Calculated properties

1. spinel Fe2MnO4 (space group Fd-3m): MACE-MPA-0 (machine-learned potential) (remark: not the ground state) atomic volume 11.8 A^3/atom [experiment: volume 10.96 Å³/atom (diffraction)]
2. RuCoNiPdSi8 (space group R3m): PBEsol atomic volume 14.1 A^3/atom
3. Hf3Rh3Si2Ge (space group P-6): PET-MAD-S 1.6 (machine-learned potential) atomic volume 15.7 A^3/atom
4. Ti3CN2 (space group C2/m): PBEsol atomic volume 9.5 A^3/atom
5. Fe2CoMn (space group P4/mmm): MEAM (force field) atomic volume 11.8 A^3/atom
6. IrCuAl4 (space group I422): PET-MAD-S 1.6 (machine-learned potential) atomic volume 15.1 A^3/atom
7. germanium dioxide (space group P6322): PBE atomic volume 18.3 A^3/atom [experiment: GeO2 (P42/mnm): volume 9.20 Å³/atom (diffraction)]
8. ScGaO3 (space group R32): PBEsol atomic volume 10.7 A^3/atom